Simulation summary

According to DFT-HSE06, La2NiInC (space group P4/mmm) has a mean atomic volume of 22.6 Å3/atom. At the BEEF-vdW level, AgCoNi (space group I4mm, no. 107) shows a mean atomic volume of 13.6 Å3/atom. According to MACE-MPA-0 (machine-learned potential), AgLaPt (space group P4/nmm, no. 129) has a mean atomic volume of 23.2 Å3/atom. According to DFT-r2SCAN, AgCl6Cs2Y (space group Fm-3m, no. 225) has a mean atomic volume of 30.7 Å3/atom. According to PET-MAD-S 1.6 (machine-learned potential), CaCs2I4 (space group I4/mmm, no. 139) has a mean atomic volume of 51.8 Å3/atom. According to SevenNet-l3i5 (machine-learned potential), Cu2S2Se2SiZn (space group Fmm2, no. 42) has a mean atomic volume of 20.0 Å3/atom. At the DFT-r2SCAN level, indium(I) sulfide (In2S) (space group R-3m, no. 166) shows a mean atomic volume of 25.3 Å3/atom. At the rVV10 level, S2V3 (space group I4/mmm, no. 139) shows a mean atomic volume of 15.2 Å3/atom. According to PET-OMAD-S (machine-learned potential), GaNTi3 (space group Pm-3m, no. 221) has a mean atomic volume of 13.4 Å3/atom. When Pd (Fm-3m) is measured, the volume is 14.71 Å³/atom (diffraction). At the optB88-vdW level, dhcp Pd (space group P63/mmc) shows a mean atomic volume of 15.5 Å3/atom. At the DFT-r2SCAN level, BaInZnGa2 (space group F222) shows a mean atomic volume of 23.7 Å3/atom. At the DFT-HSE06 level, LiRhIn2 (space group Fm-3m) shows a mean atomic volume of 16.8 Å3/atom.